First-principles data

1. indium gallium phosphide In2Ga5P7 in No. 160, +0.75% biaxial strain parallel to (0001): DFT (LDA) calculated minimum direct band gap 0.506 eV
2. rock-salt CaO in Fm-3m: DFT-r2SCAN calculated minimum direct band gap 4.564 eV; vs expt.: smallest direct gap 6.88 eV (NaCl structure, 2 K, at X)
3. CdZn3Se3Te in Cm, -3.6% uniaxial strain along [010], other dimensions held: HSE06@PBE calculated minimum direct band gap 1.094 eV
4. SnGeSi2O8 in No. 143, +0.8% biaxial strain parallel to (0001): HSE06@PBE calculated minimum direct band gap 5.399 eV
5. Cu2MgHfO4 in P-3m1: DFT-r2SCAN (remark: doubtful: the gap is so narrow that the bands may be crossed or inverted) calculated minimum direct band gap 0.345 eV
6. 2H-SnS2 in P-3m1, +1.2% biaxial strain in the (0001) plane: HSE06@PBE calculated minimum direct band gap 2.253 eV; vs expt.: unstrained SnS2 (P-3m1): smallest direct gap 2.88 eV (optical measurement)
7. gallium aluminum nitride GaAl2N3 in No. 186: HSE06@PBE calculated minimum direct band gap 4.747 eV; vs expt.: GaAl2N3 (alloy, P63mc): band gap 4.87 eV (film, optical transmittance and reflectance)
8. In2BiSbTe6, sheet, uniaxial Δa/a0 = +2% at fixed transverse dimensions, with a the shortest lattice vector: HSEsol (remark: doubtful: the step to a band edge, which was taken from another method's bands, may not hold here) calculated minimum direct band gap 0.374 eV
9. LiNaAs2F12 in No. 166: HSE06@PBE calculated minimum direct band gap 7.257 eV
10. SnMg2GeO6 in No. 146, with the lattice vectors of Mg2TiGeO6: GW (G0W0@PBEsol) calculated minimum direct band gap 5.548 eV
11. zirconium molybdate, sheet, +2% in-plane biaxial strain: DFT-PBE calculated minimum direct band gap 3.271 eV
12. Bi3SbO7 in No. 2: HSE06@PBE calculated minimum direct band gap 3.494 eV; vs expt.: band gap 2.71 eV (powder, UV-vis diffuse reflectance)
13. ordered Si0.5Ge0.25Sn0.25 in No. 115: DFT-HSE06 calculated minimum direct band gap 0.875 eV
14. Al2BP3 in No. 156, with the lattice vectors of Ga2BP3: SCAN calculated minimum direct band gap 1.639 eV
15. ordered In0.5Al1.5O3 in No. 146, -2% biaxial strain parallel to (0001): PBEsol+D3(BJ) calculated minimum direct band gap 3.825 eV
16. Hg3Cd3S5Se in No. 156: DFT-HSE06 calculated minimum direct band gap 0.928 eV
17. Ge2N2O in Cmc21, -1.6% biaxial strain in the (001) plane: HSE06@PBE calculated minimum direct band gap 4.645 eV
18. ordered PbSe0.5Te0.5 in No. 123, at p = 1.5 GPa: DFT-HSE06 calculated minimum direct band gap 0.444 eV; vs expt.: PbSe0.5Te0.5 (alloy, Fm-3m) at ambient pressure: band gap 0.3 eV (300 K, optical gap)
19. ordered Ga1.5Al0.5O3 in No. 146, uniaxially strained by +3.6% along [11-20]: HSE06@PBE calculated minimum direct band gap 4.870 eV; vs expt.: Ga1.5Al0.5O3 (alloy, monoclinic beta, C2/m): band gap 5.15 eV (film, XPS energy loss onset)
20. magnesium silicon arsenide in No. 33: DFT-PBEsol calculated minimum direct band gap 1.530 eV; vs expt.: MgSiAs2 (I-42d): band gap 1.83 eV
21. ordered Sn0.5Ge0.5N in No. 46, -1.5% biaxial strain parallel to (001): DFT-PBEsol calculated minimum direct band gap 1.437 eV
22. Hf2S3O in No. 4, +2.4% (001) biaxial strain, out-of-plane dimension fixed: DFT-PBE calculated minimum direct band gap 1.666 eV
23. Yb2SO in No. 123: DFT-PBE (remark: 4f levels left out) calculated minimum direct band gap 2.142 eV
24. ZrSSe in P3m1: DFT-HSE06 calculated minimum direct band gap 1.934 eV